With r2SCAN, we obtain for Al₂SrS₄ [#66] a ΔHf of -1.69 eV per atom.

With r2SCAN, we obtain for Co₂MoTa₃ [#42] a ΔHf of -0.12 eV per atom.

With r2SCAN, we obtain for Ga₄Ba₅Se₁₀ [#42] a ΔHf of -1.62 eV per atom.

With r2SCAN, we obtain for Zr₆Hf₂N [#164] a ΔHf of -0.45 eV per atom.

Calculations on HfLa₂N₃ [#15] with r2SCAN yield a ΔHf of -1.59 eV per atom.

Calculations on Bi₄As₂S₃ [#12] with r²SCAN+rVV10 yield a ΔHf of -0.18 eV per atom.

Calculations on Cr₅CsS₈ [#12] with r2SCAN yield a ΔHf of -1.15 eV per atom.

Calculations on Ga₂Mg₂SrN₄ [#8] with HSE06 yield a ΔHf of -0.69 eV per atom.

Calculations on Zr₃Th₂Ge₄ [#62] with r2SCAN yield a ΔHf of -0.94 eV per atom.

With r²SCAN+rVV10, we obtain for Ag4TeSe2 [P1] a ΔHf of -0.06 eV per atom.

Calculations on ZrGd₂O₅ [#62] with r2SCAN yield a ΔHf of -3.70 eV per atom.

Calculations on Mo₂ZrO₈ [#12] with r²SCAN+rVV10 yield a ΔHf of -2.55 eV per atom.

Calculations on V₃TmO₉ [#15] with r2SCAN yield a ΔHf of -2.84 eV per atom.

As measured, As2Se3 (P21/c) has a formation enthalpy of -85.9 kJ/mol (at 298 K, by fluorine combustion calorimetry). With r²SCAN+D4, we obtain for monoclinic As₂Se₃ a ΔHf of -0.14 eV per atom.

With r2SCAN, we obtain for Dy2InTe [P4/mmm] a ΔHf of -0.87 eV per atom.

Calculations on Cd3(BO3)2 [P-1] with r²SCAN+rVV10 yield a ΔHf of -1.95 eV per atom.

With r2SCAN, we obtain for HfSr₂S₄ [#61] a ΔHf of -2.15 eV per atom.

Calculations on Y₂GeTe₄ [#227] with r²SCAN+rVV10 yield a ΔHf of -1.12 eV per atom.

With r2SCAN, we obtain for Ir₂NiLa₃ [#62] a ΔHf of -0.63 eV per atom.

Calculations on wurtzite-kesterite ZnCu₂SiSe₄ with r²SCAN+rVV10 yield a ΔHf of -0.48 eV per atom.

Calculations on GdNbO4 [I41/a] with r2SCAN yield a ΔHf of -3.41 eV per atom.

Calculations on ZnPb₂O₂Cl₂ [#12] with r²SCAN+rVV10 yield a ΔHf of -1.50 eV per atom.

With r²SCAN+rVV10, we obtain for NiAsSe3 [C2/m] a ΔHf of -0.17 eV per atom.

Calculations on RuHf₁₅Ge₁₆ [#8] with r2SCAN yield a ΔHf of -0.61 eV per atom.